Calculated properties

Task: estimate the PBEsol result for Tl2TeCl4Br2 [I4/mmm, #139].
Answer: volume 29.1 Å³/atom

Task: estimate the r2SCAN result for LaPtSn2Si [I4mm, #107] (on the lattice of LaPtGe2Si).
Answer: density of states within about 0.2 eV of the Fermi level 0.259 states/eV per atom

Task: estimate the HSE06 result for BaSrNi2Rh4In8 [P2/m].
Answer: volume 21.8 Å³/atom

Q: What does r2SCAN+rVV10 give for C12H11Cl3CoN6 [P-1, #2] (at 0.5 GPa)?
A: The net magnetic moment is 0.09 μB/atom.

Task: estimate the PET-OMAD-S (machine-learned potential) result for ordered RuSi0.5Ge0.5 [P3m1, #156].
Answer: volume 12.9 Å³/atom

Q: What does optPBE-vdW give for GaAl2Sb3 [P3m1, #156]?
A: The bulk modulus is 47 GPa.

Q: What does PBEsol give for Ba3SrTa2O9 [P-3m1, #164]?
A: The volume is 15.4 Å³/atom.
In experiments on Ba3SrTa2O9 (P63/mmc), the volume is 16.34 Å³/atom (diffraction).

Task: estimate the LDA result for HfTi2Pt [Ama2, #40] (remark: doubtful: it includes the strain energy of another functional's geometry).
Answer: formation energy -0.63 eV/atom

Q: What does LDA give for NpZn3 [Pm-3m, #221] (remark: not the ground state)?
A: The volume is 17.9 Å³/atom.

Q: What does LDA give for SrZn3Ga [I4mm, #107] (+0.75% biaxial strain in the (110) plane)?
A: The density of states within about 0.2 eV of the Fermi level is 0.460 states/eV per atom.

Task: estimate the r2SCAN+rVV10 result for trimanganese silicide [Pm-3m, #221] (on the lattice of Mn3Ge).
Answer: net magnetic moment 2.33 μB/atom

Task: estimate the PBEsol result for Ta5W2 [C2/m, #12] (-1.5% biaxial strain in the (001) plane, other dimensions held).
Answer: density of states within about 0.2 eV of the Fermi level 0.881 states/eV per atom, energy relative to the unstrained cell 13.00 meV/atom and mean in-plane stress, positive in tension -8.512 GPa

Q: What does TPSS give for CsKCa2Sb2 [P4mm] (on the lattice of CsKCa2Bi2)?
A: The calculated band gap is 1.56 eV.

Q: What does r2SCAN+rVV10 give for La2Co2ZnCd [P-3m1] (remark: doubtful: a missing or small moment may come from starting with too little spin, or none)?
A: The density of states within about 0.4 eV of the Fermi level is 0.941 states/eV per atom.

Q: What does MEAM (force field) give for Fe2Pt7 [P-31m] (+1.5% uniaxial strain along [0001])?
A: The volume is 14.4 Å³/atom.

Task: estimate the PBEsol result for Ti3Te4 [C2/m, #12].
Answer: density of states within about 0.2 eV of the Fermi level 0.823 states/eV per atom

Q: What does PBEsol give for Li2Lu2Pd2SiGe [R3m, #160]?
A: The elastic constant C33 is 200.1 GPa, the elastic constant C44 is 41.46 GPa, the Poisson's ratio (Hill average) is 0.304, the longitudinal speed of sound in a polycrystal is 4.376 km/s, the transverse speed of sound in a polycrystal is 2.320 km/s and the elastic Debye temperature is 307.8 K.

Q: What does PBEsol give for Fe5Co4Ni [P4/m] (+1.5% shear strain between [100] and [001])?
A: The mean distance to the nearest neighbour is 2.403 Å, the shortest distance from Co to its first shell of neighbours is 2.396 Å and the longest distance from Co to its first shell of neighbours is 2.446 Å.

Q: What does HSE06+D3 give for In3GaTe2Se2 [R3m, #160] (+1.2% biaxial strain in the (0001) plane)?
A: The volume is 32.3 Å³/atom.

Task: estimate the LDA result for Fe3Zn [I4/mmm, #139].
Answer: density of states within about 0.2 eV of the Fermi level 0.935 states/eV per atom, mean Fermi velocity 2.467 10⁵ m/s, spin polarisation near the Fermi level -9.89 % and largest spin moment on one atom 2.263 μB

Q: What does LDA give for BaAgAlF6 [P312, #149] (at 1.5 GPa) (remark: doubtful)?
A: The hole mass (harmonic mean over directions) is 7.487 m_e.

Q: What does CHGNet 0.3.0 (machine-learned potential) give for ordered W0.75Mo0.25O3 [I4mm, #107]?
A: The volume is 14.5 Å³/atom.

Task: estimate the HSE06 result for AgIn6Bi [P4/mmm, #123].
Answer: density of states within about 0.2 eV of the Fermi level 0.309 states/eV per atom

Q: What does r2SCAN+D3(BJ) give for TaTiVWS8 [P2/m]?
A: The net magnetic moment is 0.15 μB/atom.

Q: What does HSE06 give for BaVMnP2 [I-4m2, #119] (remark: doubtful)?
A: The density of states within about 0.2 eV of the Fermi level is 0.165 states/eV per atom, the spin polarisation near the Fermi level is -99.02 % and the largest spin moment on one atom is 3.783 μB.

Task: estimate the PBEsol result for ScPb2PO6 [P4/mmm].
Answer: volume 11.9 Å³/atom

Task: estimate the PET-OMat-S (machine-learned potential) result for TiMoCo6 [P-6m2, #187] (at 8 GPa).
Answer: volume 11.1 Å³/atom

Task: estimate the HSE06 result for CdTiGa2 [P4/mmm, #123].
Answer: density of states within about 0.2 eV of the Fermi level 0.279 states/eV per atom, mean Fermi velocity 7.194 10⁵ m/s, shear modulus (Hill average) 54.10 GPa, Young's modulus (Hill average) 137.9 GPa, elastic constant C11 179.3 GPa and elastic constant C12 64.81 GPa

Task: estimate the MACE-MPA-0 (machine-learned potential) result for Zr5IrGa2 [I4/mmm, #139] (remark: without LO-TO splitting).
Answer: highest zone-center phonon frequency 183 cm-1

Q: What does MEAM (force field) give for Mn5CoNi [R3m, #160] (+1% biaxial strain in the (0001) plane)?
A: The energy relative to the unstrained cell is 1.989 meV/atom and the mean in-plane stress, positive in tension is 2.533 GPa.

Task: estimate the rVV10 result for NbSeSH [R3m, #160] (-4.5% uniaxial strain along [11-20]).
Answer: hole mass (harmonic mean over directions) 0.753 m_e, energy relative to the unstrained cell 20.84 meV/atom and uniaxial stress, positive in tension -9.469 GPa

Task: estimate the HSE06 result for Cs2N3I [P4/mbm, #127] (remark: doubtful).
Answer: mean electron effective mass 0.69 m_e